Calculations on ordered Sn<sub>0.2</sub>Si<sub>0.8</sub>C (R3m, No. 160) with PET-OMat-S (machine-learned potential) yield a ΔE<sub>f</sub> of 0.06 eV atom⁻¹.
Calculations on As substituting for Si in C40 NbSi<sub>2</sub> (P6<sub>4</sub>22, No. 181) (with 16.7% arsenic) with r2SCAN yield a lattice parameter a of 4.825 Å, a c lattice constant of 6.606 Å, a mean distance between the dopant and its 14 nearest neighbours of 2.881 Å and a lattice volume change on a per-atom basis of 1.828 %.
Calculations on Ba<sub>3</sub>In<sub>2</sub>O<sub>6</sub> (I4/mmm, No. 139) with rSCAN yield a computed E<sub>gap</sub> of 1.40 eV. In the lab, it shows a band gap of 2.8 eV (tetragonal, powder).
Calculations on the (110) face of zinc blende AlN (film 9.3 angstroms in thickness) with PBEsol (remark: doubtful: it includes the strain energy of another functional's geometry) yield a surface energy of 2.39 J m⁻².
Calculations on a sheet of ThTe<sub>2</sub>I<sub>2</sub> (C2/m, No. 12) (2-layer stack) with PET-MAD-S 1.6+D3(BJ) (machine-learned potential) yield an energy of cleavage of 0.23 J m⁻².
With BLYP, we obtain for the (110) face of anatase HfO<sub>2</sub> (I4<sub>1</sub>/amd, No. 141) (film 7.0 angstroms in thickness) an electron affinity of 2.10 eV. In the lab, HfO2 (phase not stated) shows an electron affinity of 2.5 eV.
Calculations on VGaO<sub>3</sub> (R32, No. 155) with PBEsol yield a net magnetic moment μ of 0.40 μB/atom.
With PBEsol, we obtain for the (100) face of In<sub>3</sub>P<sub>2</sub>As (I-4m2, No. 119) (film 8.4 angstroms in thickness) a computed E<sub>gap</sub> of 1.08 eV.
With PBEsol, we obtain for a neutral Ti-on-Hf antisite defect in Hf<sub>2</sub>Ti<sub>2</sub>CN<sub>3</sub> (R-3m, No. 166) (32-atom supercell) a density of states within about 0.4 eV of the Fermi energy of 0.315 states/eV per atom.
Calculations on spinel CaCr<sub>2</sub>O<sub>4</sub> with PBEsol yield a net magnetic moment μ of 0.86 μB/atom.
Calculations on Ca<sub>3</sub>MgSe<sub>4</sub> (Pm-3m, No. 221) with r2SCAN yield a volume per atom of 25.0 Å³/atom.
With PET-OMat-S (machine-learned potential), we obtain for Hf substituting for Nb in TiNbCuAl<sub>5</sub> (P4/mmm, No. 123) (1 out of 4) a substitution energy of 0.17 eV.
Calculations on the (10-10) face of Cd<sub>5</sub>MgS<sub>5</sub>Se (P31m, No. 157) (film 12.4 angstroms in thickness) with r2SCAN yield an electron affinity of 4.10 eV.
Calculations on the (11-20) face of Ca<sub>2</sub>N (R-3m, No. 166) (film 7.1 angstroms in thickness) with PET-OMAD-S (machine-learned potential) yield a surface energy of 0.65 J m⁻².
With HSE06@PBE, we obtain for a neutral O vacancy in BeZnO2 (I-42d) (32-atom cell) a computed largest energy gap near the Fermi level of 2.741 eV and a computed E<sub>LUMO</sub> − E<sub>HOMO</sub> of 2.741 eV.
With MACE-MPA-0 (machine-learned potential), we obtain for monoclinic AlNbO<sub>4</sub> (C2/m, No. 12) a volume per atom of 12.3 Å³/atom.
Calculations on ordered Ge<sub>0.875</sub>Si<sub>0.125</sub> (R3, No. 146) with GFN1-xTB (tight binding) yield a density of states within about 0.4 eV of the Fermi energy of 0.197 states/eV per atom.
With B3LYP, we obtain for the (001) face of scheelite-type PbMoO<sub>4</sub> (film 9.0 angstroms in thickness) an electron affinity of 3.88 eV.
Calculations on the (110) face of ordered Ge<sub>0.5</sub>Si<sub>0.5</sub>O<sub>2</sub> (C222<sub>1</sub>, No. 20) (film 10.2 angstroms in thickness) with LDA yield an electron affinity of 4.99 eV.
With PBE, we obtain for the (010) face of HfSnO<sub>4</sub> (P2<sub>1</sub>/c, No. 14) (film 9.6 angstroms in thickness) (remark: doubtful: it includes the strain energy of another functional's geometry) a surface energy of 1.22 J m⁻².
With PBEsol, we obtain for the (11-20) surface of CSi3 (R3m) (4.9 Å film) a workfunction of 5.09 eV.
With PBE0@PBE, we obtain for the (111) surface of vacancy-ordered double perovskite Rb2SnCl6 (Fm-3m) (17.5 Å film) an electron affinity of 3.51 eV.
Calculations on Hf substituting for Ti in ilmenite CoTiO<sub>3</sub> (1 out of 8) with PBE yield a lattice parameter a of 5.101 Å, a c lattice constant of 14.02 Å, a mean distance between the dopant and its 6 nearest neighbours of 2.093 Å and a lattice volume change on a per-atom basis of 1.669 %.
With PBE, we obtain for Sn4Se7S (R3m) a mixing energy relative to SnS<sub>2</sub> and SnSe<sub>2</sub> in the Fd-3m structure of 2.340 meV per atom.
With LAK, we obtain for the (110) face of SnSSe (Imma, No. 74) (film 10.6 angstroms in thickness) an ionization potential (IP) of 6.09 eV.
Calculations on the (010) surface of SnGeN2 (Ima2) (3.9 Å film) with PBE yield an electron affinity of 4.04 eV.
With PBEsol, we obtain for a sheet of Zn<sub>3</sub>CoBr<sub>8</sub> an ionization potential (IP) of 6.00 eV.
With PBE+D3(BJ), we obtain for a sheet of NbMoS<sub>4</sub> (Cm, No. 8) (2-layer stack) an average nearest-neighbour interatomic distance of 2.418 Å, a z<sub>max</sub> − z<sub>min</sub> of the atomic positions of 9.023 Å and an average layer spacing d<sub>avg</sub> of 5.878 Å.
With PBE+U, we obtain for HfTiSiGeO8 (I-4m2) (remark: doubtful: it includes the strain energy of another functional's geometry) a mixing energy relative to HfTiSi<sub>2</sub>O<sub>8</sub> and HfTiGe<sub>2</sub>O<sub>8</sub> in the I-4m2 structure of -1.186 meV per atom.
With PBE, we obtain for the (0001) surface of β-Si3N4 (P63/m) (5.8 Å film) (remark: doubtful: it includes the strain energy of another functional's geometry) a surface energy of 2.59 J m⁻². In the lab, Si3N4 (phase not stated) shows a mean surface energy of 1.8 J/m² (clean powder surface).
With r2SCAN+rVV10, we obtain for a neutral In vacancy defect (site 2 of 2) in Sc<sub>4</sub>In<sub>3</sub>N<sub>7</sub> (C2/m, No. 12) (28-atom supercell) (remark: doubtful: the moment doesn't fit the electron count, so bands are partly filled on this k-mesh) a computed largest energy gap near the Fermi level of 1.718 eV and a computed E<sub>LUMO</sub> − E<sub>HOMO</sub> of 0.000 eV.
With PBEsol, we obtain for Nb4CN3 (Pm-3m) a density of states within about 0.4 eV of the Fermi energy of 0.464 states/eV per atom, a modulus of rigidity (Hill average) of 178.8 GPa, a Young's modulus (Voigt–Reuss–Hill average) of 454.8 GPa and a highest zone-center phonon frequency of the computed cell of 579.4 cm^-1.